When In5GaN3As3 (P3m1) is calculated with DFT-PBEsol, the volume is 16.8 Å³/atom.
When ordered Ba0.5Sr0.5CuSi (P-6m2) (with the lattice vectors of BaSrAu2Si2) is calculated with DFT-r2SCAN, the mean distance to the nearest neighbour is 2.811 Å and the mean distance from the Cu site to its 3 nearest neighbours is 2.488 Å.
We ran DFT-PBEsol on Ni2Pt4RuMnFe4 (P4mm) and found that its volume is 12.9 Å³/atom.
When TiCdBr6 (R-3) is calculated with PET-OMAD-S (machine-learned potential) (remark: without LO-TO splitting), the top optical phonon is 226 cm-1.
When CrH3 (Pm-3m) is calculated with MACE-MPA-0 (machine-learned potential), the volume is 5.0 Å³/atom.
When AgCuZn4 (C2/m) (-4.5% biaxial strain in the (100) plane) is calculated with DFT-r2SCAN, the density of states within about 0.2 eV of the Fermi level is 0.197 states/eV per atom, the energy relative to the unstrained cell is 19.63 meV/atom and the mean in-plane stress, positive in tension is -4.589 GPa.
We ran r²SCAN+rVV10 on tetragonal TiSrO3 (+1.5% isotropic strain within the (110) plane) and found that its theoretical band gap is 2.19 eV. In the lab, unstrained TiSrO3 (perovskite, I4/mcm) shows a band gap of 3.26 eV (single crystal, 3 K, optical absorption).
We ran DFT-HSE06 on CdPt5Si (P4/mmm) (remark: without LO-TO splitting) and found that its top optical phonon is 368 cm-1.
When SnHf3 (P63/mmc) is calculated with DFT-PBEsol, the volume is 20.9 Å³/atom.
When ZnTe (P63mc) is calculated with HSE06@PBE, the theoretical smallest direct gap is 2.108 eV. Measurements on ZnTe (F-43m) find a band gap of 2.26 eV (298 K).
When C3H9ClSi (P21/m) is calculated with HSE06+D3 (remark: doubtful), the hole mass (harmonic mean over directions) is 2.151 m_e.
We ran r²SCAN+rVV10 on VHf2Se3Te3 (P3m1) (with the lattice vectors of Hf2TaSe3Te3) and found that its density of states within about 0.2 eV of the Fermi level is 0.350 states/eV per atom, its spin polarisation near the Fermi level is 57.59 % and its largest spin moment on one atom is 1.629 μB.
We ran DFT-PBEsol on TaPbNO2 (Imma) (remark: doubtful) and found that its mean electron mass is 0.38 m_e.
When Sn2In3Ag3Au4 (R3m) is calculated with DFT-PBEsol, the density of states within about 0.4 eV of the Fermi level is 0.350 states/eV per atom.
We ran DFT-PBEsol on Sr5PbS6 (P-31m) (remark: without LO-TO splitting) and found that its top optical phonon is 246 cm-1.
We ran DFT-PBEsol on K2NiF4-type Ca2GeO4 (I4/mmm) (+1.5% biaxial strain in the (001) plane, other dimensions held) and found that its hole mass (harmonic mean over directions) is 1.242 m_e, its energy relative to the unstrained cell is 4.838 meV/atom and its mean in-plane stress, positive in tension is 4.393 GPa.
We ran SevenNet-0 (machine-learned potential) on InSc6YN8 (C2/m) (+2% isotropic strain within the (001) plane) and found that its volume is 12.4 Å³/atom.
We ran HSE06+D3 on SbTeBr (P3m1) and found that its onset of strong absorption (10 per μm) is 2.134 eV, its reflectance at 589 nm is 35.52 %, its refractive index at 589 nm is 3.896, its extinction coefficient at 589 nm is 0.447, its refractive index at 193 nm is 0.865 and its extinction coefficient at 193 nm is 1.934.
We ran DFT-HSE06 on Fe3N2 (R-3c) and found that its lowest optical phonon at the zone centre (negative if imaginary) is -208.3 cm⁻¹.
We ran PET-OMat-S (machine-learned potential) on Ga2In3BSb6 (P3m1) (-2% isotropic strain within the (11-20) plane) and found that its volume is 30.5 Å³/atom.
We ran DFT-r2SCAN on Mo3RuIrPt (Amm2) (+2.4% uniaxial strain along [001]) and found that its density of states within about 0.4 eV of the Fermi level is 0.763 states/eV per atom and its uniaxial stress, positive in tension is 7.191 GPa.
We ran DFT-PBEsol on CdAg7 (Fmmm) and found that its density of states within about 0.2 eV of the Fermi level is 0.264 states/eV per atom, its shear modulus (Hill average) is 33.10 GPa, its Young's modulus (Hill average) is 90.58 GPa, its Poisson's ratio (Hill average) is 0.368, its longitudinal speed of sound in a polycrystal is 3.866 km/s and its transverse speed of sound in a polycrystal is 1.766 km/s.
We ran OFR2 on TaHf2Si2 (P4/mbm) and found that its density of states within about 0.2 eV of the Fermi level is 0.364 states/eV per atom.
When BiGaPt2Hf2 (P-4m2) is calculated with SCAN (remark: doubtful: it includes the strain energy of another functional's geometry), the energy of formation is -1.06 eV/atom.
We ran DFT-PBEsol on TaBiMgBaO6 (F-43m) and found that its lowest optical phonon at the zone centre (negative if imaginary) is -260.8 cm⁻¹.
We ran PET-OMat-S (machine-learned potential) on Pt3GdGe (P4mm) and found that its volume is 19.0 Å³/atom.
When HfAg2S2Se (C2/m) ([010] axis strained uniaxially by -1%) is calculated with DFT-HSE06, the volume is 23.1 Å³/atom.
When KZnP (P-6m2) is calculated with BEEF-vdW, the shear modulus (Hill average) is 25.11 GPa, the Young's modulus (Hill average) is 61.19 GPa, the elastic constant C11 is 106.8 GPa, the elastic constant C12 is 28.83 GPa and the elastic constant C13 is 7.43 GPa.
We ran HSE12 on MoHgBa2O6 (I4/m) and found that its theoretical band gap is 3.39 eV.
We ran PET-MAD-S 1.6 (machine-learned potential) on In4P (P-3m1) and found that its volume is 25.5 Å³/atom.
When IrNbSi (F-43m) (with the lattice vectors of NbIrGe) is calculated with M06, the theoretical smallest direct gap is 2.476 eV.
We ran DFT-HSE06 on InPt2 (P63/mmc) and found that its volume is 16.8 Å³/atom.